{"formula": "Mg1 O6 Si2 Zn1", "sg": "R3", "xc": "RPBE", "remark": "doubtful", "hole mass (harmonic mean over directions) [m_e]": 2.428}
{"formula": "chalcopyrite CuInSe2", "case": "(1 1 0) surface, 8.2 Å thin film", "xc": "PBE", "ionization energy [eV]": 5.0, "measured": "CuInSe2 (I-42d): ionisation energy 5.65 eV (single crystal, (011) face, photoelectron spectroscopy)"}
{"formula": "Ir", "case": "N_i[0], 27-site supercell", "xc": "PBEsol", "density of states within about 0.4 eV of the Fermi level [states/eV per atom]": 0.933}
{"formula": "As2 B1 Ga1", "sg": "P-4m2", "xc": "optB88-vdW", "theoretical widest gap near the Fermi level [eV]": 0.379, "theoretical gap between filled and empty levels [eV]": 0.379}
{"formula": "C15 HfZn2", "case": "Ti_Hf, on 1 of 8 sublattice sites", "xc": "vdW-DF-cx", "remark": "doubtful: it includes the strain energy of another functional's geometry", "substitution energy [eV]": 0.1}
{"formula": "Ca1 P4 Sr1 Zn4", "sg": "C2/m", "case": "(0 1 0) surface, 8.0 Å thin film", "xc": "HSE06@PBE", "theoretical band gap [eV]": 2.0}
{"formula": "SnSi3CGe3", "sg": "Cm", "case": "(010) surface, 3.8 Å film", "xc": "BLYP", "remark": "doubtful: it includes the strain energy of another functional's geometry", "surface energy [J/m²]": 0.5}
{"formula": "B1 LiCl", "xc": "HSE06", "theoretical band gap [eV]": 7.5, "measured": "band gap 9.5 eV (NaCl structure, approximate value)"}
{"formula": "YSc2Sb3", "sg": "Immm", "xc": "PBE", "density [g/cm³]": 5.574, "mean distance to the nearest neighbour [Å]": 2.960, "lattice constant a [Å]": 4.239, "lattice constant b [Å]": 6.021, "lattice constant c [Å]": 12.70, "mean distance from Y to its 6 nearest neighbours [Å]": 3.052}
{"formula": "ordered In0.75Ga0.25P", "sg": "Cm", "case": "(0 1 0) surface, 4.1 Å thin film", "xc": "r2SCAN", "ionization energy [eV]": 5.8}
{"formula": "Ge1 Li2 Zn1", "sg": "F-43m", "case": "(1 1 0) surface, 4.3 Å thin film", "xc": "LDA", "remark": "doubtful", "work function [eV]": 3.0}
{"formula": "Co1 Fe2 Rh1", "sg": "P4/mmm", "case": "(1 1 0) surface, 4.1 Å thin film", "xc": "PBEsol", "theoretical band gap [eV]": 0.0}